Task: estimate the MACE-MPA-0 (machine-learned potential) result for CoCuMn2Ge2 in P-6m2, No. 187 (remark: without LO-TO splitting).
Answer: highest zone-center phonon frequency 248 cm-1

Q: What does DFT-LDA give for 1T-hafnium(IV) sulfide (sheared by +3.38% between the [1-100] and [11-20] axes) (remark: without LO-TO splitting)?
A: The highest zone-center phonon frequency is 336 cm-1.
As measured, unstrained HfS2 (1T, P-3m1) has a highest zone-centre phonon of 337.4 cm⁻¹ (single crystal, 300 K, Raman scattering).

Task: estimate the MACE-MPA-0 (machine-learned potential) result for Al2AuTi3Hf3 in Amm2, No. 38 (remark: without LO-TO splitting).
Answer: highest zone-center phonon frequency 284 cm-1

Task: estimate the PET-OMat-S (machine-learned potential) result for Ga4Al4N7As in Cm (remark: without LO-TO splitting).
Answer: highest zone-center phonon frequency 774 cm-1